Calculated properties

Zr2TiPt2Ni (P21/m) by DFT-PBEsol => calculated band gap 0.00 eV
AgIn5Sb (I4mm), (100) surface, 4.9 Å film by DFT-HSE06 => calculated band gap 0.00 eV
Pd4SrSi4 (I4/m), (101) facet, 8.0 Å slab by DFT-HSE06 => calculated band gap 0.00 eV
Y2CuAs2 (P63/mmc), (11-20) surface, 8.1 Å film by DFT-HSE06 => calculated band gap 0.00 eV
SnPd3Mg2 (P-3m1), (10-10) facet, 11.7 Å slab by AM05 => calculated band gap 0.00 eV
CaMg2AsSb (P3m1), (11-20) surface, 6.7 Å film by DFT-r2SCAN => calculated band gap 1.27 eV
TlBeSbCl6 (P3), 2D slab, layer count 1 by HSE12s => calculated band gap 4.03 eV
Ni5Nb3Sb5 (C2), (100) facet, 13.8 Å slab by DFT-r2SCAN => calculated band gap 0.00 eV
ordered InAs0.4Sb0.6 (Cm), (010) facet, 6.7 Å slab by HSE12 => calculated band gap 0.96 eV; vs lab value: bulk InAs0.4Sb0.6 (alloy, F-43m): optical gap 0.1 eV (298 K, approximate composition of gap minimum; may be raised by Moss-Burstein shift, optical absorption)
Ag3CaSr2 (P-3m1), (10-10) facet, 13.9 Å slab by DFT-HSE06 => calculated band gap 0.00 eV
GaNi2La (P63/mmc), (10-10) facet, 7.2 Å slab by DFT-HSE06 => calculated band gap 0.00 eV
ordered LiTe0.5S1.5 (P21/c) by N12-SX => calculated band gap 1.28 eV; vs lab value: optical gap 1.95 eV (at an unstated temperature, from the optical absorption spectrum)
Ir2NbYSb2 (Pmn21), (110) facet, 8.0 Å slab by DFT-HSE06 => calculated band gap 0.48 eV
ordered In3Se0.25S0.75 (R-3m) by DFT-PBEsol => calculated band gap 0.00 eV
IrNb2HfO8 (Cmmm), (010) facet, 10.2 Å slab by DFT-HSE06 (remark: doubtful: the run may have ended in a false, metastable or unconverged electronic or spin state) => calculated band gap 0.00 eV
LaIrPtSi2 (P4/nmm), (100) surface, 6.3 Å film by N12-SX => calculated band gap 0.00 eV
CmAs, (001) surface slab, ~12 Å thick, outermost Cm replaced by Er by DFT-HSE06 => calculated band gap 0.00 eV
BaAl2Ge2 (I4/mmm), (101) surface, 12.1 Å film by DFT-r2SCAN => calculated band gap 0.00 eV
InFe2Nb (Fm-3m), (110) facet, 6.4 Å slab by HISS => calculated band gap 0.00 eV
BaLaTe2 (R-3m), (10-10) surface, 8.0 Å film by DFT-PBEsol => calculated band gap 0.00 eV
laurionite-type SrHOI, (010) facet, 6.3 Å slab by HSE12+SOC => calculated band gap 4.26 eV
Al4RhYGe2 (R-3m), (11-20) facet, 8.2 Å slab by DFT-HSE06 => calculated band gap 0.00 eV
SnGe4Si (I-4m2) by DFT-PBEsol => calculated band gap 0.00 eV
MgAsSe3 (R-3) by CAM-B3LYP => calculated band gap 5.20 eV